Computed values

| Crystal | Space group | Case | Functional | Remark | Volume [Å³ per atom] | experiment |
|---|---|---|---|---|---|---|
| CdHgS2 | Pmc21 | - | optB88-vdW | - | 27 | - |
| Ti2Rh | I4/mmm | +1% biaxial strain in the (100) plane | AM05 | - | 15 | - |
| CdHgZn2Se4 | Cm | -1% uniaxial strain along [100] | DFT (r2SCAN) | - | 26 | - |
| BaSrBi2O2S3 | Cm | - | MACE-MPA-0 (machine-learned potential) | - | 25 | - |
| Zr2PdAl3 | R-3m | - | EAM (force field) | doubtful: it relaxed to a cell whose proportions differ from the given one's by over 8% | 18 | - |
| TaNbCN | P-3m1 | - | PET-MAD-S 1.6 (machine-learned potential) | - | 11 | - |
| ZrSn5O3 | P31m | - | PET-OMat-S (machine-learned potential) | - | 23 | - |
| Zr8FeNi3 | P422 | - | DFT (r2SCAN) | - | 18 | - |
| InBi (indium bismuthide) | P4/nmm | +2.4% biaxial strain in the (001) plane | DFT-LDA | - | 29 | unstrained InBi (P4/nmm): volume 29.88 Å³/atom (diffraction) |
| ScNiMg | P-62m | - | rev-vdW-DF2 | - | 17 | - |
| gamma-titanium aluminide | - | -1% uniaxial strain along [001] | hybrid DFT (HSE06) | - | 16 | - |
| LiO (lithium peroxide) | P42/mnm | at 6 GPa | MACE-MPA-0 (machine-learned potential) | - | 9 | LiO (P63/mmc) at ambient pressure: volume 8.47 Å³/atom (diffraction) |
| yuanjiangite (AuSn) | - | - | DFT (r2SCAN) | - | 23 | volume 22.35 Å³/atom (diffraction) |
| CuCrSe2 (copper chromium diselenide) | R3m | at 15 GPa | DFT-LDA | - | 16 | CuCrSe2 (R3m) at ambient pressure: volume 18.89 Å³/atom (diffraction) |
| K3La3S3Te2Se | Cm | - | DFT (PBEsol) | - | 32 | - |
| GeSi7 | P3m1 | - | DFT (r2SCAN) | - | 20 | - |